Calculated properties

YScSb2 (space group P-3m1, no. 164), neutral interstitial antimony (Sb_i), 36-atom cell | r²SCAN | density of states within about 0.4 eV of the Fermi energy 0.243 states/eV per atom
Ni3Sn (space group Pmmn, no. 59) | rMS-RPBEl | theoretical VBM–CBM gap 0.0 eV [observed: Ni3Sn (P63/mmc): band gap = 0 eV (metallic, no gap)]
Ga3Al2PAs4 (space group P1, no. 1), neutral aluminum-on-arsenic antisite defect (Al_As) (site 4 of 4), 30-atom cell, from the pure elements | LDA (remark: doubtful: it includes the strain energy of another functional's geometry) | energy of formation 2.4 eV
Sr2Li3AgAl2Se8 (space group P2, no. 3) | SevenNet-0 (machine-learned potential) (remark: doubtful) | E_form -1.1 eV atom⁻¹
LaPtAs (space group P63/mmc), Al substituting for Pt, 1 in 8 | PET-OMat-S (machine-learned potential) | substitution energy E_sub 1.8 eV
TiIr2In (space group P4/mmm, no. 123), neutral titanium vacancy defect (Vac_Ti), 32-atom cell, from the pure elements | r2SCAN+D3(BJ) | energy of formation 3.8 eV
WAg (space group Cmme, no. 67), (001) surface, 9.3 Å film | EAM (force field) | surface energy per unit area 0.7 J m⁻²
Ga2TeSe4 (space group C2/m, no. 12) | r2SCAN+D3(BJ) | bulk elastic modulus 22 GPa
NdBr3 (space group Cmcm), sheet, 2 layers | rVV10+SOC | theoretical VBM–CBM gap 0.5 eV
tetrataenite (FeNi) | LDA | density of states within about 0.2 eV of the Fermi energy 0.651 states/eV per atom | avg. Fermi velocity vF 4.370 10⁵ m/s | electron spin polarization in an energy window around EF -32.84 % | largest single-site spin moment (m_max) 2.535 Bohr magnetons [observed: FeNi (alloy, Fm-3m): ordered moment = 2.6 μB (for Fe, neutron diffuse scattering)]
Ti4CrGa3 (space group I4/mmm, no. 139), titanium-site tantalum (Ta_Ti), 1 in 16 | MS-PBEl | density of states within about 0.4 eV of the Fermi energy 0.658 states/eV per atom
NiAl6 (space group R-3, no. 148) | PBEsol | mean atomic volume 15 Å^3/atom
InAu2SnBi (space group C2/m, no. 12), (010) surface, 6.7 Å film | HSE06 (remark: doubtful: it includes the strain energy of another functional's geometry) | surface energy per unit area 0.5 J m⁻²
Ti2Ga3 (space group P4/m, no. 83), (110) surface, 13.2 Å film | BEEF-vdW | work function φ 3.9 eV
Cu3Al (space group P6_3/mmc, no. 194), neutral aluminum-on-copper antisite defect (Al_Cu), 24-atom cell, Al-rich | r²SCAN | energy of formation -0.4 eV
Sb2Se2Te (space group R-3m, no. 166), antimony-site aluminum (Al_Sb), 1 in 26 | PBE0 | theoretical maximum gap around the Fermi energy 1.532 eV | theoretical gap between the highest occupied and lowest unoccupied levels 1.532 eV